Calculated properties

ωB97M-V//ωB97X-D3(BJ) gives gaseous MoSCl⁻ (anion of: chlorosulfidomolybdenum) a ground-state spin multiplicity of 5.
r2SCAN gives an O atom (bonded to 1 In and 2 Ga; 3.08 Å from the defect) at an O vacancy (charge 0; the missing O was bonded to 1 In, 1 Ga and 1 Zn; nearest metals In at 1.7 Å, Ga at 1.7 Å, Zn at 2.4 Å, Ga at 3.0 Å and Zn at 3.7 Å) in InGaZnO4 in a low-density amorphous state at 4.75 g/cm³ (remark: not checked against measurements; a learned potential made the glass; with the core hole its sign may differ) an initial-state O 1s binding-energy shift (relative to its element's mean in the defect-free film) of 0.01 eV and an initial-state O 1s binding-energy shift (relative to the same atom without the defect) of -0.10 eV.
PBE0-D3(BJ) gives the gas-phase reaction AlH2(SH) → AlH2 + SH a Al-S distance to the leaving ligand in the reactant of 2.181 Å, a total Wiberg-Mayer bond order to the leaving ligand of 1.12, a relaxed force constant of the bond that breaks of 222 N/m, a Bader charge on the leaving ligand in the reactant of -0.77 e and an electronic dissociation energy to unrelaxed fragments of 408 kJ/mol.
r2SCAN predicts that an O atom (bonded to 4 In; 3.97 Å from the defect) at interstitial H (charge -1; as a hydroxyl; nearest metals In at 2.7 Å, In at 2.8 Å, In at 2.9 Å, In at 3.0 Å and In at 3.1 Å) in amorphous-phase In2O3 (remark: such values missed their lab check; a learned potential made the glass; it may ionize in a larger cell; metals trap two of the electrons, and in HSE06 such forms are almost never as stable as charge +1) has a quadrupole coupling C_Q of ¹⁷O of 3.11 MHz and a field-gradient asymmetry η of 0.82.
ωB97M-V//ωB97X-D3(BJ) gives gaseous SnCl2(NEt2) (name: dichloro(diethylamido)tin) a Cl 3p share of the orbital emptied by vertical ionization of 35 %, a Sn 5s share of the orbital emptied by vertical ionization of 30 %, a Sn 5p share of the orbital emptied by vertical ionization of 24 %, a N 2p share of the orbital emptied by vertical ionization of 5 % and a root-mean-square radius of the orbital emptied by vertical ionization of 2.2 Å.
ωB97M(2)//PBE0-D3(BJ) gives the gas-phase reaction CH3NCO → CH3 + NCO (remark: not checked against measurements) a reaction enthalpy at 298 K of 384.4 kJ/mol.
HSE06 predicts that the Al_C–As_C complex in cubic diamond (C) (lowest-energy structure taken separately for each charge) (remark: the pair may not be bound) has a change in formation energy at a hydrostatic volume change of -1.5% (charge +1, Fermi level at the valence band top) of 823 meV, a change in formation energy at a hydrostatic volume change of +1.5% (charge +1, Fermi level at the valence band top) of -807 meV, a change in formation energy at -2% biaxial strain in the (001) plane in the most favourable orientation (charge +1, Fermi level at the valence band top) of 2061 meV, a change in formation energy at +2% biaxial strain in the (001) plane in the most favourable orientation (charge +1, Fermi level at the valence band top) of -1659 meV, a change in formation energy at -1% strain under uniaxial stress along [110] in the most favourable orientation (charge +1, Fermi level at the valence band top) of 400 meV and a change in formation energy at +1% strain under uniaxial stress along [110] in the most favourable orientation (charge +1, Fermi level at the valence band top) of -528 meV.
DD-PBE0 on HSE06 geometries gives a Ru_i center in Si (charge -1, spin 1/2, about D2d symmetry, nucleus: Si with 4 Si at 2.31 to 2.35 Å, 4.75 Å from the atom with the most spin, mean of 4 alike) a net spin on the atom (in its Voronoi cell) of 0.002 electrons.
HSE06 ΔSCF predicts that an O atom (bonded to 4 Hf at 2.07 to 2.79 Å; 1.9 Å from the defect's centre; 2.2 Å into the monoclinic HfO2 from the interface) at an O vacancy (charge +2; 1.5 Å into the monoclinic HfO2 from the interface) in a stack of m-HfO2(001)/a-SiO2 heterostructure (remark: atoms' shifts narrowly missed their lab check; one small model of the interface) has a core-level O 1s binding-energy shift (relative to the same atom without the defect) of 1.02 eV.
harmonic transition-state theory on r²SCAN+rVV10//rev-vdW-DF2 gives scission of surface-bound Ti(NH3)F into surface-bound TiF and NH3 on the N/Ti termination of TiN(100) (remark: the same calculation in rev-vdW-DF2 missed its lab check on barriers; a lower minimum than the products' lies just after the saddle) a log10 of the backward rate constant in s⁻¹ (300 °C, per site at unit coverages) of 10.9.
BEEF-vdW on rev-vdW-DF2 geometries gives an ordered monolayer of the thiol C12H26S (R-SH → RS* + H*, R = dodecyl, H* on a surface anion) on bare rutile SnO2(110) (remark: not checked against measurements; sensitive to the slab's thickness; a small difference, which magnifies errors) a reaction energy per added molecule (on going from 2.33 to 3.11 per nm², negative if favourable) of -1.8 eV.
ωB97M-V//ωB97X-D3(BJ) gives the gas-phase dissociation BMe3(OH2) → BMe3 + H2O (remark: not checked against measurements) a bond dissociation energy at 0 K of 0.05 eV.
ωB97M-V without VV10//ωB97X-D3(BJ) predicts that gaseous GaHMe2 (name: hydridodimethylgallium) (remark: not checked against measurements) has a mean static electronic polarizability of 8.45 Å³.
HSE06 predicts that interstitial Ir in β-Si3N4 [P63/m] (net spin 1 μB at charge +2 and 2 μB at charge +1) (remark: a lower electronic state was found; such values missed their lab check) has an emission width at 0 K (electron capture at charge +2) of 0.63 eV.
r²SCAN+rVV10 predicts that the band of the O-H stretch of hydrogen-bonded OH bonded to two Hf (the higher in wavenumber of 2 such; one mode per cell) at the reacting site before the step (O)2HfCl2* + H2O → (O)2HfCl(OH)* + HCl (earlier: HfCl4 binds at O-H and loses Cl as HCl, then the grafted group loses Cl as HCl to another O-H) on hydroxylated m-HfO2(-111) surface (OH coverage: 2.3 nm⁻² terminal, 2.3 nm⁻² bridging) (lateral cell size 1.3 nm²) has a mean length of the stretching bonds of 0.980 Å, a Cartesian force constant between the bond's two atoms (along the bond) of 41.6 eV/Å² and a hydrogen-bond length from H to O of 2.06 Å.
RPBE//rev-vdW-DF2 predicts that the reaction Co(CO)3(NO)(g) + 2 SiH3CH3(g) → CoSi2(s) + HCN(g) + 4 CO(g) + 11/2 H2(g) (remark: this method missed its lab check, putting depositions too far uphill) has an electronic reaction energy of 3.45 eV, a reaction free energy with each gas at 1 bar (200 °C) of -1.75 eV, a reaction free energy with each gas at 1 bar (300 °C) of -2.66 eV and a reaction free energy with each gas at 1 bar (400 °C) of -3.58 eV.
As measured, IrSi (Pnma) has a work function of 5.08 eV (photoemission in UHV). r²SCAN+rVV10//rev-vdW-DF2 predicts that the (102) facet of IrSi [#62] (outer planes as cut: Si/Ir/Si/Si at depths of 0.0/0.3/0.4/0.7 Å, axes: 5.6 × 3.3 × 6.3 Å) (remark: not checked against measurements) has a work function of 4.90 eV.
HSE06 predicts that interstitial H next to interstitial O in zinc-blende SiGe [F-43m] (an ordered alloy, in its lowest form at each charge) (remark: not checked against measurements) has a transition level above the valence band top at a hydrostatic volume change of -1.5% (+1/-1) of 0.651 eV, a transition level above the valence band top at a hydrostatic volume change of +1.5% (+1/-1) of 0.691 eV, a transition level above the valence band top at -2% biaxial strain in the (001) plane in the most favourable orientation (+1/-1) of 0.539 eV, a transition level above the valence band top at +2% biaxial strain in the (001) plane in the most favourable orientation (+1/-1) of 0.535 eV, a transition level above the valence band top at -1% strain under uniaxial stress along [110] in the most favourable orientation (+1/-1) of 0.594 eV and a transition level above the valence band top at +1% strain under uniaxial stress along [110] in the most favourable orientation (+1/-1) of 0.640 eV.
RPBE//rev-vdW-DF2 predicts that the surface reaction CCHO* + O* ⟶ CCO* + OH* on the Ir(211) slab has an activation barrier from the separately adsorbed reactants of 1.44 eV.
PBEsol gives t-HfO2 (space group P42/nmc) co-doped with 3.12% Gd and 3.12% Sc on cation sites plus 1.56% compensating V_O per O site (zero stress, one Hf30GdScO63 special quasirandom structure (SQS)) (remark: not checked against measurements; the tetragonal cell is distorted, and is tetragonal only on average) a shortest edge of the pseudocubic cell of 5.058 Å, a middle edge of the pseudocubic cell of 5.088 Å and a longest edge of the pseudocubic cell of 5.164 Å.
PBE0-D3(BJ) predicts that gaseous [Cu(OiPr)]2 has a shortest Cu-O distance (centre to ligand) of 1.806 Å, a longest Cu-O distance (centre to ligand) of 1.902 Å, an intrinsic atomic orbital charge on the central Cu of 0.67 e, a Bader charge on the central Cu of 0.59 e and a distance between the two central atoms of 2.326 Å.
RPBE//rev-vdW-DF2 gives CN adlayer on the Co(0001) surface (simulation cell of 0.85 nm² in the surface plane) (remark: not checked against measurements) a mean formation energy per adsorbate (1.2 per nm², against CH4(g), NH3(g) and H2(g)) of 2.63 eV, a mean formation energy per adsorbate (2.4 per nm², against CH4(g), NH3(g) and H2(g)) of 2.61 eV, a mean formation energy per adsorbate (3.5 per nm², against CH4(g), NH3(g) and H2(g)) of 2.66 eV, a mean formation energy per adsorbate (4.7 per nm², against CH4(g), NH3(g) and H2(g)) of 2.72 eV, a mean formation energy per adsorbate (8.2 per nm², against CH4(g), NH3(g) and H2(g)) of 3.05 eV and a mean formation energy per adsorbate (9.4 per nm², against CH4(g), NH3(g) and H2(g)) of 3.23 eV.
PBEsol predicts that a Co_Al center in Al (remark: this method missed its lab check) has a relaxation volume of -13.1 Å³, a slope of the formation energy with tensile biaxial strain in the (111) plane of 75 meV/% and a slope of the formation energy with tensile strain under uniaxial stress along [100] of 20 meV/%.
LAK on r²SCAN geometries gives a Ga atom (bonded to 5 O at 1.85 to 2.00 Å) in amorphous oxide with a metal composition of In:Ga:Zn = 3:2:1 (undefected host, quenched structure no. 2) (remark: such values missed their lab check; a learned potential made the glass) a quadrupole coupling C_Q of ⁷¹Ga of 17.8 MHz.